First-principles data

AuCuSn8(100) surface [#21], 10.0 Å slab; revPBE; work function 3.99 eV
CuGaAl [F-43m], (110) surface, 10.1 Å film; DFT-LDA; work function 4.80 eV
ordered TaW0.5Mo1.5(010) surface [#38], 9.2 Å slab; DFT (PBEsol); work function 4.72 eV
NiFe(100) surface [#12], 12.2 Å slab; DFT (PBEsol); work function 5.02 eV
ordered Hf0.5Zr0.5N(11-20) surface [#187], 4.7 Å slab; vdW-DF-cx; work function 3.19 eV
ordered Hf0.5Ti0.5GeSi(100) surface [#5], 6.5 Å slab; DFT (PBE); work function 4.11 eV
Ta2VC3(001) surface [#71], 14.0 Å slab; DFT (r2SCAN); work function 3.88 eV
Cs2CuNbSe4(100) surface [#70], 4.3 Å slab; DFT (PBEsol); work function 3.55 eV
MgCu3(11-20) surface [#166], 6.8 Å slab; DFT (PBEsol); work function 3.89 eV
Zr2TiC3(001) surface [#71], 9.7 Å slab; DFT (PBEsol); work function 3.10 eV
zinc-blende GaBi(110) surface, 6.7 Å slab; DFT (r2SCAN) (remark: doubtful); work function 4.19 eV
VCoAg(100) surface [#44], 5.9 Å slab; DFT (PBE) (remark: doubtful); work function 4.22 eV
TaNiSi2 [Pmn21], (100) surface, 8.2 Å film; rev-vdW-DF2; work function 4.63 eV
FeNiB2(100) surface [#119], 5.9 Å slab; DFT (PBE); work function 4.88 eV
NiCuAl3(11-20) surface [#164], 8.1 Å slab; DFT (PBEsol); work function 4.76 eV
B1 InSe(110) surface, 10.5 Å slab; DFT (r2SCAN); work function 4.48 eV [measured: InSe (R3m): work function 4.5 eV ((001) face, XPS secondary-electron cutoff)]
Li5Bi(10-10) surface [#155], 9.1 Å slab; DFT (PBE); work function 2.94 eV
Ru, (10-10) thin film, ca. 9 Å thick, outermost ruthenium exchanged for molybdenum; DFT (PBE); work function 4.20 eV
Ga2Al3 [C2/m], (010) surface, 8.8 Å film; DFT (r2SCAN); work function 4.01 eV
InSb, (100) thin film, ca. 12 Å thick, outermost antimony exchanged for arsenic; DFT (r2SCAN); work function 4.75 eV
MoAg(010) surface [#11], 8.2 Å slab; DFT (PBEsol); work function 4.55 eV
ZrRuN2 [R-3m], (11-20) surface, 8.3 Å film; DFT (PBEsol); work function 4.14 eV
NbTe2, Sb substituting for Nb in a sheet, 1 in 12; DFT (PBE); work function 5.02 eV
TiMo(010) surface [#65], 9.3 Å slab; DFT (PBEsol); work function 4.69 eV